First-principles data

- Rh2O3(II)-type Fe2O3 (space group Pbcn), -0.75% biaxial strain in the (100) plane: r²SCAN average volume per atom 9.9 A^3/atom [expt.: unstrained Fe2O3 (R-3c): volume = 10.09 Å³/atom (diffraction)]
- Hf2Co3Ni4 (space group C2/m): OFR2 net magnetization 0.39 Bohr magnetons per atom
- AuScO2 (space group R-3m): mTASK hole eff. mass (directional harmonic avg.) 0.424 m0
- LaLuO3 (space group Imma): PBEsol bulk modulus B 147 GPa